DFT results

TPSS gives monoclinic NbYMn2O6 in Cc a magnetization M of 1.00 μB per atom.
PET-OMat-S (machine-learned potential) predicts that tetragonal VZrSr2O6 in P4/mmm (remark: without LO-TO splitting) has a highest phonon wavenumber at q = 0 (without LO–TO splitting) of 789 cm⁻¹.
HSE06@PBE predicts that orthorhombic Ge2N2O in Imm2 ([010] axis strained uniaxially by -3%) has a calculated Eg (direct) of 4.427 eV.
DFT (LDA) predicts that tetragonal Cs2ClBr in P4/mmm has a cell volume per atom of 33.8 Å^3/atom.
DFT-PBEsol gives orthorhombic Zr2LaNaO6 in Imm2 ([010] axis strained uniaxially by +1%) a cell volume per atom of 13.4 Å^3/atom.
optB86b-vdW gives bcc iron a bulk modulus B0 of 204 GPa. In experiments on it, the bulk modulus is 170 GPa (α).
DFT-PBEsol predicts that trigonal GeSi5C6 in P3m1 ((0001)-plane biaxial strain: -4.5%, cell clamped out of plane) has a calculated Eg (direct) of 2.865 eV.
DFT-PBEsol predicts that alpha-cristobalite SiO2 in P41212 (-0.75% biaxial strain in the (001) plane) has an average high-frequency dielectric constant of 2.277, a directionally averaged long-wavelength refractive index of 1.509 and a birefringence (ne − no) of -0.003. When unstrained SiO2 (P41212) is measured, the electronic permittivity is 2.2 (along c). When unstrained SiO2 (cristobalite, P41212) is measured, the refractive index is 1.49 (at 589 nm, average index). When unstrained SiO2 (β-cristobalite (low), P41212) is measured, the size of the birefringence is 0.003 (at 589 nm).
MACE-MPA-0 (machine-learned potential) gives TiCoBi in F-43m a cell volume per atom of 18.2 Å^3/atom.
PET-OMat-S (machine-learned potential) predicts that CdZnW2O8 in P2 has a cell volume per atom of 12.4 Å^3/atom.
PET-MAD-S 1.6+D3(BJ) (machine-learned potential) gives trigonal Al8Te2Se3S3 in P3m1 a cell volume per atom of 25.1 Å^3/atom.
DFT-PBEsol predicts that β-germanium nitride ((0001)-plane biaxial strain: +3%, cell clamped out of plane) has a calculated Eg (direct) of 1.301 eV.